When Ag4Au (I4/m) (under 10 GPa pressure) is calculated with EAM (force field) (remark: without LO-TO splitting), the highest Γ-point phonon frequency is 189 cm-1.

When hexagonal mercury(II) oxide (uniaxial strain ε = +2.4% along [0001]) is calculated with rVV10, the V/N is 17.2 Å³ per atom. In experiments on unstrained HgO (Imm2), the volume is 16.13 Å³/atom (diffraction).